DFT results

hexagonal boron antimonide (P6_3/mmc, hexagonal); HSE03; calculated energy gap: 0.00 eV
monoclinic NbO5Ta (P2_1/m, monoclinic); PBE0@PBE; calculated energy gap: 4.35 eV
rhombohedral C2CdHgO6 (R-3, rhombohedral), +4.5% equibiaxial strain in (0001), other strain components zero; PW91; calculated energy gap: 1.12 eV
monoclinic Ga3InN4 (Cm, monoclinic), biaxial ε∥ = -1.5%, (100) plane; DFT-PBE; calculated energy gap: 0.80 eV; vs measured: Ga3InN4 (alloy, P63mc): band gap = 2.55 eV (film, 105 nm, 295 K, optical transmission)
trigonal MoSTe3Ti (P3m1, trigonal), in the unit cell of WMoSTe3; rev-vdW-DF2; calculated energy gap: 0.00 eV
tetragonal O6Pb2SnTi (P4mm, tetragonal); PBE0; calculated energy gap: 4.22 eV
rutile hafnium(IV) oxide, biaxial ε∥ = +1.5%, (001) plane; GW (G0W0@PBE); calculated energy gap: 5.30 eV; vs measured: unstrained HfO2 (phase not stated): band gap = 5.5 eV
tetragonal zirconium silicon telluride (P4/nmm, tetragonal), -2% [110] uniaxial strain; PBE+D3(BJ); calculated energy gap: 0.00 eV